Computed values

r²SCAN with HSE06 band edges predicts that K on Ba's site in BaZn2Si2O7 (Cmcm) (remark: further charges may be stable) has a zero-phonon line for electron capture in charge state 0 of 4.07 eV, a Franck-Condon shift d<sub>FC</sub> for capture of an electron by a center of charge 0 of 1.28 eV, a ⟨ħω⟩ (e⁻ capture, initial q = 0) of 72 meV, a lower bound on the electron–phonon coupling strength (Huang–Rhys S) for electron capture at defect charge 0 of 17.8, a classical ΔE<sub>b</sub> for nonradiative electron capture at charge 0 of 1.52 eV and an emission maximum assuming radiative electron capture by a center of charge 0 of 2.79 eV.
HSE predicts that Ga on Si's site next to interstitial Co in diamond cubic Si (Fd-3m) (remark: shallow levels aren't counted) has a charge state stable across the entire band gap of 0 e.
HSE gives the MgZnTe<sub>2</sub> (01-18) surface (R3m) (terminated by MgZnTe<sub>2</sub> over MgZnTe<sub>2</sub>, from the bulk band edges) an electron affinity of 3.64 eV.
r²SCAN with HSE06 band edges predicts that Ag-site Li in Ag<sub>4</sub>P<sub>2</sub>S<sub>7</sub> (C2/c) (8f (0.24, 0.21, 0.66), growth conditions giving the lowest defect formation energy) has an E<sub>f</sub>(q = 0, E<sub>F</sub> = E<sub>VBM</sub>) of 0.07 eV, an E<sub>f</sub>(q = -1, E<sub>F</sub> = E<sub>VBM</sub>) of 2.56 eV and an E<sub>f</sub>(q = -2, E<sub>F</sub> = E<sub>VBM</sub>) of 4.45 eV.
r²SCAN predicts that the La<sub>3</sub>Ni<sub>4</sub>P<sub>4</sub>O<sub>2</sub> (001) surface (I4/mmm) (terminated by half a plane of P over 2 Ni) has a work function Φ of 4.91 eV.
r²SCAN+U gives the (100) surface of Bi3FeO7 (P21) (ending in 2 Bi over O) a directionally averaged tensile surface stress of 1.3 N/m.
r²SCAN gives a H–vacancy defect pair (H<sub>i</sub>–V<sub>Si</sub>) in hafnon (HfSiO<sub>4</sub>) a metastable (-/2-) defect level above the top of the valence band of 1.43 eV and a metastable (2-/3-) defect level above the top of the valence band of 1.82 eV.
r²SCAN gives the RhSbP (010) surface (P2<sub>1</sub>/c) (terminated by SbP over Rh) a surface relaxation Δz of the outer Sb atoms (relative to the slab center, outward positive) of 0.09 Å and a surface relaxation Δz of the outer P atoms (relative to the slab center, outward positive) of -0.05 Å.
HSE gives a N–N defect pair (N<sub>O</sub>–N<sub>O</sub>) in cubic Sc<sub>2</sub>O<sub>3</sub> (Ia-3) (remark: the host may rearrange around N_O–N_O(+4)) a complex binding energy (energy released on pairing) for (N<sub>O</sub>-N<sub>O</sub>)[4+] formed from N<sub>O</sub>[2+] + N<sub>O</sub>[2+] of 2.71 eV.
r²SCAN predicts that the double perovskite LiLa<sub>2</sub>SbO<sub>6</sub> (10-1) surface (terminated by O over O and O) has a γ<sub>surf</sub> of 1.31 J/m2.
r²SCAN with HSE06 band edges predicts that a substitutional aluminum impurity at the zinc site in LaYZn2As2O2 (P4mm, no. 99) has a (+/0) defect level above the top of the valence band of 1.57 eV and a donor ionization energy (+/0) of 0.01 eV.
HSE predicts that the Al vacancy in AlSb (F-43m) (remark: further charges may be stable) has a zero-phonon line for electron capture in charge state -1 of 0.93 eV, a Franck-Condon shift d<sub>FC</sub> for capture of an electron by a center of charge -1 of 0.20 eV, a ⟨ħω⟩ (e⁻ capture, initial q = -1) of 27 meV, a lower bound on the electron–phonon coupling strength (Huang–Rhys S) for electron capture at defect charge -1 of 7.5, a classical ΔE<sub>b</sub> for nonradiative electron capture at charge -1 of 0.65 eV and an emission maximum assuming radiative electron capture by a center of charge -1 of 0.72 eV.
DD-RSH-CAM gives S-site P in AsS<sub>2</sub> (P2<sub>1</sub>) (at (0.4, 0.82, 0.25), Wyckoff 2a) (remark: further charges may be stable) a (+/-) defect level above the top of the valence band of 0.92 eV and a (+/-) defect level below the bottom of the conduction band of 1.36 eV.
HSE predicts that Se on Br's site in NdMoO4Br (P-1) (site 2i at 0.24 0.03 0.48) (remark: 4f levels left out) has a (2+/+) defect level above the top of the valence band of 0.30 eV, a (2+/+) defect level below the bottom of the conduction band of 2.77 eV, a (+/0) defect level above the top of the valence band of 1.70 eV, a donor ionization energy (+/0) of 1.37 eV, an acceptor ionization energy (0/-) of 1.93 eV and a (0/-) defect level below the bottom of the conduction band of 1.13 eV.
r²SCAN+rVV10 with HSE06 band edges predicts that the Cl vacancy in C<sub>8</sub>H<sub>6</sub>Cl<sub>2</sub>O<sub>4</sub> (Pnma) (chemical potential limit: equilibrium with host decomposition phases) (remark: further charges may be stable) has a formation energy ΔE<sub>f</sub> with the Fermi level at the center of the bandgap of 2.13 eV.
When Si2ON2 (Cmc21) is measured, the volume is 11.81 Å³/atom (diffraction). r²SCAN gives Si2ON2 (Cmc21) an average volume per atom of 11.9 Å^3/atom.
r²SCAN predicts that a random alloy of W0.25Nb0.75 (Im-3m) has a mean nearest-neighbour W–W distance of 2.77 Å, a ⟨d<sub>NN</sub>(W–Nb)⟩ of 2.81 Å and a mean nearest-neighbour Nb–Nb distance of 2.84 Å.
r²SCAN+rVV10 with HSE06 band edges gives O-site F in Bi<sub>3</sub>B<sub>5</sub>O<sub>12</sub> (Pnma) (4c site (0.34, 0.25, 0.15), most favorable growth conditions for this defect) a formation energy ΔE<sub>f</sub> with the Fermi level at the center of the bandgap of 0.21 eV.
r²SCAN predicts that a H–H defect pair (H<sub>i</sub>–H<sub>i</sub>) in cubic Y<sub>2</sub>O<sub>3</sub> has a (2+/0) defect level above the top of the valence band of 2.31 eV and a (0/2-) defect level above the top of the valence band of 3.06 eV.
r²SCAN+rVV10 gives the CdZnTe<sub>2</sub> (102) surface (I-42d) (terminated by Te over Cd<sub>2</sub>Zn<sub>2</sub>Te<sub>2</sub>) a calculated surface bandgap E<sub>g</sub> of 1.45 eV.
r²SCAN with HSE06 band edges predicts that S-site As in Au<sub>3</sub>SbS<sub>3</sub> (R3c) has a (+/0) defect level above the top of the valence band of 0.49 eV, a donor ionization energy (+/0) of 1.51 eV, an acceptor ionization energy (0/-) of 0.96 eV and a (0/-) defect level below the bottom of the conduction band of 1.05 eV.
r²SCAN with HSE06 band edges predicts that the vanadium vacancy in V<sub>2</sub>Te<sub>2</sub>O<sub>9</sub> (P2<sub>1</sub>/c) (atomic position 4e: 0.29, 0.54, 0.26) has a number of singly occupied orbitals in the +3 charge state of 0.00, a number of singly occupied orbitals in the +2 charge state of 1, a number of singly occupied orbitals in the +1 charge state of 0.00, a number of singly occupied orbitals in the 0 charge state of 1, a number of singly occupied orbitals in the -1 charge state of 0.00 and a number of singly occupied orbitals in the -3 charge state of 0.00.
r²SCAN+rVV10 with HSE06 band edges gives Zn-site Li in AgZn<sub>2</sub>InTe<sub>4</sub> (I-42m) (Δμ at the growth limit of lowest defect ΔH<sub>f</sub>) an E<sub>f</sub>(q = 0, E<sub>F</sub> = E<sub>VBM</sub>) of 0.66 eV and an E<sub>f</sub>(q = -1, E<sub>F</sub> = E<sub>VBM</sub>) of 0.71 eV.
HSE gives the O vacancy in BaSn<sub>2</sub>O<sub>2</sub>(OH)<sub>2</sub> (P2<sub>1</sub>/m) (Wyck. 4f, x/a = 0.15, y/b = 0.5, z/c = 0.72) (remark: further charges may be stable) a (2+/+) defect level above the top of the valence band of 0.63 eV, a (2+/+) defect level below the bottom of the conduction band of 2.03 eV, a (+/0) defect level above the top of the valence band of 1.18 eV and a donor ionization energy (+/0) of 1.47 eV.